Simulation summary

| Crystal | Space group | System | Theory | Remark | Result | experimental value |
|---|---|---|---|---|---|---|
| CdTeMoO6 | P-421m | - | rev-vdW-DF2 | - | computed band gap 2.99 eV | band gap 3.59 eV (tetragonal) |
| ZnMgO2(11-20) slab | P3m1 | 9.9 Å film | GGA-PBEsol | doubtful: it includes the strain energy of another functional's geometry | surface energy 1.38 J/m2 | - |
| NiPtSi2(100) slab | Pmn21 | 10.5 Å film | r²SCAN | - | work function 4.96 eV | - |
| Al(001) slab | Fm-3m | 12.1 Å film | r²SCAN | - | work function 4.27 eV | work function 4.41 eV (fcc, (001) face) |
| RhB(10-10) slab | P63/mmc | 11.6 Å film | GGA-PBEsol | - | density of states within about 0.2 eV of the Fermi level 0.205 states/eV per atom | - |
| PtTiSi(010) slab | Pnma | 3.8 Å film | HSE | - | electron affinity 4.33 eV | - |
| orthorhombic MgSiN2(100) slab | Pna21 | 5.3 Å film | PBE+D3 | - | ionization energy 4.92 eV | - |
| SnSi2CGe2(100) slab | I-4m2 | 3.7 Å film | r²SCAN | doubtful: it includes the strain energy of another functional's geometry | surface energy 0.61 J/m2 | - |
| Au2Mn | I4/mmm | neutral Mn vacancy (V_Mn), 27-atom cell, Mn-rich | GGA-PBE | - | defect formation energy 1.07 eV | - |
| Ag3Au(0001) slab | P63/mmc | 4.8 Å film | PW91 | doubtful | density of states within about 0.2 eV of the Fermi level 0.275 states/eV per atom | - |
| SiGe | Pm | P at the Si position (P_Si) (site 4 of 4), 1 in 16 | optB88-vdW | doubtful: it includes the strain energy of another functional's geometry | substitution energy 0.45 eV | - |
| CoRuSi2(100) slab | P21 | 4.6 Å film | GGA-PBEsol | - | work function 4.68 eV | - |
| Pt2Mo-type Ni2Mo | Immm | - | GGA-PBE | - | density of states within about 0.2 eV of the Fermi level 0.708 states/eV per atom; mean Fermi velocity 3.883 10⁵ m/s | - |
| Al4SbPAs2 | Pm | - | GGA-PBEsol | doubtful | mean electron mass 0.28 m_e | - |
| AlGa2BAs4(11-20) slab | P3m1 | 5.8 Å film | PBE+D3(BJ) | - | electron affinity 4.84 eV | - |
| Mg8Si3Ge | Pm-3m | - | LDA | - | bulk modulus 60 GPa | - |
| WMoSe4 | Pmmn | - | HSE06+D3(BJ)-ATM | - | computed band gap 1.27 eV | Mo0.5W0.5Se2 (monolayer, P63/mmc): optical gap 1.57 eV (monolayer, 300 K, photoluminescence) |
| epsilon-FeSi | P213 | (001) surface, 8.8 Å film | PET-MAD-S 1.6 (machine-learned potential) | - | surface energy 2.68 J/m2 | - |
| α-SrSi2(001) slab | - | 4.9 Å film | r²SCAN | - | work function 3.30 eV | - |
| PdPtSi(100) slab | I-4m2 | 8.2 Å film | MACE-MPA-0 (machine-learned potential) | doubtful | surface energy 1.29 J/m2 | - |
| Ga3PAs2(100) slab | Pmn21 | 4.0 Å film | PBEsol+D3(BJ) | - | ionization energy 5.26 eV | - |
| Al6NbTi | C2/m | - | GGA-PBE | - | lattice constant a 9.462 Å; lattice constant b 3.842 Å; lattice constant c 7.693 Å | - |
| GaInAsSb | Pmm2 | - | r2SCAN+rVV10 | - | computed gap between filled and empty levels 0.000 eV | - |
| ThCr2Si2-type Ru2BaAs2(101) slab | I4/mmm | 7.8 Å film | r²SCAN | - | work function 4.18 eV | - |